Calculated properties

Within r2SCAN+U+rVV10, MnBr2 (manganese bromide) (P-3m1, no. 164) is found to have a magnetic moment of 0.00 μB per atom.
Within a calculation of effective masses (r2SCAN on HSE06's structure, without spin-orbit coupling), BN (boron nitride) (P-6m2, no. 187) is found to have an average effective mass of holes of 0.97 m_0, an electron DOS mass of 0.69 m_0, an electron effective mass in the lightest direction of 0.40 m_0, an effective electron mass m_n* in the direction of largest mass of 0.91 m_0, a vertical energy gap from the conduction band edge to the next band up of 5.00 eV and a hole DOS mass of 2.35 m_0.
IrAsSe (P213, no. 198) was studied in r²SCAN, where its calculated electronic band gap equals 1.63 eV.
Zn2Pt3O8 (P4332) was studied in r²SCAN, where its mass per unit volume equals 9.19 g/cm3, its energy relative to the most stable decomposition products equals 80 meV/atom and its crystal binding energy relative to isolated atoms equals 4.16 eV atom⁻¹.
Within r2SCAN+rVV10, PbWO4 (PWO) (I41/amd, no. 141) is found to have a calculated minimum direct band gap of 3.89 eV. When PbWO4 (I41/a) is measured, the optical gap is 4.3 eV (exciton peak from polarized reflectivity).
YbZn5 (P6/mmm, no. 191) was studied in PBEsol, where its E_f equals -0.26 eV atom⁻¹.
Within HSE06, ZnTeO4 (P2/c) is found to have a volume of 11.2 Å³/atom.
Within PBE, Li2Sr2As2Te (R-3m, no. 166) is found to have a volume of 26.4 Å³/atom.
Within Boltzmann transport with scattering in proportion to the density of states (r2SCAN's bands fitted to HSE06's, with spin-orbit coupling), Li4SrBi2 (P63/mmc, no. 194) (temperature: 600, bands: hse06, doping: 20) is found to have a thermoelectric power for 10²⁰ electrons/cm³ at 600 K assuming a relaxation time inversely proportional to the density of states of -208 uV/K and a Seebeck coefficient at 600 K and a hole concentration of 10²⁰ cm⁻³ (scattering rate proportional to the DOS) of 35 uV/K.
Within isotropic Eliashberg theory in r2SCAN, YMgSn (I4/mmm) is found to have an isotropic Eliashberg T_c of 0.0 K.
Within r2SCAN+rVV10, Na8PdBi7Sb2 (Pm, no. 6) is found to have a mass per unit volume of 6.88 g/cm3, a crystal binding energy relative to isolated atoms of 2.43 eV atom⁻¹ and a D(E_F) of 0.31 per eV per atom.
Within r²SCAN, Bi2O2(TeO3) (Aem2) (remark: without LO-TO splitting) is found to have a maximum zone-center phonon frequency (no LO-TO splitting) of 765 cm^-1. In experiments on Bi2O2(TeO3) (Aem2), the highest zone-centre phonon is 762 cm⁻¹ (nanostructure, 20 nm, Raman).
Zr3Ni (Cmcm, no. 63) was studied in r²SCAN, where its mass per unit volume equals 6.93 g/cm3, its energy relative to the most stable decomposition products equals 5 meV/atom, its crystal binding energy relative to isolated atoms equals 5.65 eV atom⁻¹ and its D(E_F) equals 1.11 per eV per atom.
Within HSE06, CsNa2Li2Cl5 (Amm2) is found to have a calculated minimum direct band gap of 6.29 eV.
Within HSE06, Sr8Al12O21Te2 (P1, no. 1) is found to have a calculated electronic band gap of 2.28 eV.
Within HSE06, InOI (indium oxyiodide) (Pmmn, no. 59) is found to have a calculated electronic band gap of 2.08 eV.